First-principles data

CoTi3V2(PO4)6 [P1] | r2SCAN+U | me* 16.00 m_e
K8Au2O3 [C2/m] | r2SCAN+rVV10 | theoretical minimum direct energy gap 1.20 eV | theoretical fundamental gap including spin–orbit effects 1.10 eV
Rb2TiW3O12 [C2] | r2SCAN + spin-orbit coupling | valence-band spin-splitting energy 0.00 meV | spin splitting of the conduction band 200 meV
Mg4GaSn5 [P4/mmm] | r²SCAN | elastic stiffness constant C11 72.1 GPa | elastic stiffness constant C12 41.9 GPa | elastic stiffness constant C13 37.6 GPa | elastic stiffness constant C33 75.2 GPa | elastic stiffness constant C44 11.9 GPa | elastic stiffness constant C66 5.2 GPa
CaPd6As4 [P-6m2] | r²SCAN | average volume of calcium atoms by Bader partitioning 13.2 Å3 | average volume of palladium atoms by Bader partitioning 17.1 Å3 | average volume of arsenic atoms by Bader partitioning 17.6 Å3
CaPtF6 (calcium hexafluoroplatinate) [R-3] | r²SCAN | Pt–F nearest-neighbor distance 1.94 Å | Ca–F nearest-neighbor distance 2.26 Å
Sr4V4O11 [Pm] | r2SCAN+U | Curie-Weiss temperature θCW 135 K
C10H16B2N2O2 [C2/c] | r2SCAN+rVV10 | formation energy per atom -0.29 eV atom⁻¹
TlZnRuF6 [Imma] | r²SCAN | distance to the convex hull 44 meV/atom | atomisation energy per atom 3.81 eV atom⁻¹ | crystallographic density Dx 5.74 g/cm³ | formation energy per atom including spin-orbit coupling -2.107 eV atom⁻¹
Ra2MnPaO6 [I4/mmm] | r2SCAN+U | average spin moment per Mn atom including induced moments 4 μB
LaCu3Al5 [Cmcm] | r²SCAN | aluminum 3p occupation number per atom 2.4 | Al 3p-band center vs. EF (occupied states) -3.68 eV
Ti5Pd3 [P4/mmm] | r²SCAN | total magnetic moment per atom 0.00 μ_B/atom
Rb3InV2O8 [P-3m1] | r²SCAN | atomic volume 16.7 Å³/atom
La2MnCuAs2O2 [P-4m2] | r²SCAN | ρλ figure of merit along the worst transport axis 270 ×10⁻¹⁶ Ω m² | spin polarization of the current 100 %
Ag2GaAlS4 [I-4] | GW (G0W0 from r2SCAN) | theoretical minimum direct energy gap 2.91 eV | Z_VBM 0.77 | QP weight at the CBM 0.81 | theoretical fundamental gap including spin–orbit effects 2.90 eV | theoretical Eg^dir (with SOC) 2.90 eV
K2PrIO6 [Fm-3m] | r²SCAN | me* 0.47 m_e
Cu3Si (tricopper silicide) [Pm-3m] | r²SCAN | average Cu Bader charge -0.01 e | average Si Bader charge 0.02 e
Sc2Fe2C3 [C2/m] | r²SCAN | average Sc Bader charge 1.67 e | average Fe Bader charge 0.65 e | average C Bader charge -1.55 e
BaMgAg2 [R-3m] | r²SCAN | reflection dip wavelength λ_dip 400 nm | reflectance at the dip minimum 43 %
TiPN3 [P-1] | r²SCAN | P–N nearest-neighbor distance 1.63 Å | Ti–N nearest-neighbor distance 1.89 Å
ZrTa3C4 [I4/mmm] | r²SCAN | PDOS(EF) of zirconium 4d orbitals per eV per atom of Zr 0.33 | PDOS(EF) of tantalum 5d orbitals per eV per atom of Ta 0.43 | PDOS(EF) of carbon 2p orbitals per eV per atom of C 0.16
MgNiAs [P4/nmm] | r²SCAN | elastic stiffness constant C11 167 GPa | elastic stiffness constant C12 51.1 GPa | elastic stiffness constant C13 71.2 GPa | elastic stiffness constant C33 179 GPa | elastic stiffness constant C44 50.3 GPa | elastic stiffness constant C66 36.4 GPa
Ca8RuAg2 [Cm] | r²SCAN | EFG tensor eigenvalue Vzz for Ru -2.54 ×10²¹ V/m² | ruthenium electric field gradient (EFG) asymmetry parameter 0.36 | abs(CQ) for Ru 28.2 MHz | max. NQR freq. (Ru) 8.26 MHz | EFG tensor eigenvalue Vzz for Ag -5.68 ×10²¹ V/m² | silver electric field gradient (EFG) asymmetry parameter 0.91
BaY2Ni4Ga2 [C2/m] | r²SCAN | formation energy per atom -0.42 eV atom⁻¹
HoZn2 [Imma] | r²SCAN | atomic volume 19.3 Å³/atom; vs expt.: volume = 19.97 Å³/atom (diffraction)
Tl2PtI4 [P4/mmm] | r2SCAN+rVV10 shifted to the HSE06 gap | refractive index extrapolated to infinite wavelength 2.34 | electronic dielectric constant 5.47 | n at 589 nm 2.49 | birefringence Δn at long wavelengths 0.218 | birefringence Δn at 589 nm 0.271 | direct-transition absorption onset at α = 1 × 10⁴ cm⁻¹ 3.11 eV
V2Mn [I4/mmm] | r²SCAN | interband part of Im ε(ω) at a photon energy of 0.5 eV 44 | interband part of Im ε(ω) at a photon energy of 0.75 eV 32 | interband part of Im ε(ω) at a photon energy of 1 eV 51 | interband part of Im ε(ω) at a photon energy of 1.25 eV 34 | interband part of Im ε(ω) at a photon energy of 1.5 eV 29 | interband part of Im ε(ω) at a photon energy of 2 eV 34
Y4MnGa12 [Im-3m] | r²SCAN (remark: metallic, and in good metals electrons carry most of the heat) | ratio of bulk modulus to shear modulus 1.50 | longitudinal speed of sound 4.82 km s⁻¹ | transverse wave speed cT 2.87 km s⁻¹ | Debye sound velocity vD 3.18 km s⁻¹ | Debye characteristic temperature 357 K | lower limit of lattice thermal conductivity 0.84 W/m-K
CsGdP4O12 [P21/c] | r²SCAN | average Cs Bader charge 0.91 e | average Gd Bader charge 2.36 e | average P Bader charge 3.87 e | average O Bader charge -1.56 e
HgNbI6 [C2/m] | HSE06 | theoretical electronic band gap 1.41 eV
HfFeAs [Pnma] | r²SCAN | Fe–As nearest-neighbor distance 2.47 Å | Hf–As nearest-neighbor distance 2.70 Å
Ca2ZrTiAs4 [P2/m] | r²SCAN | reflectivity at 450 nm 36 % | reflectivity at 550 nm 33 % | reflectivity at 633 nm 39 % | reflectivity at 650 nm 41 %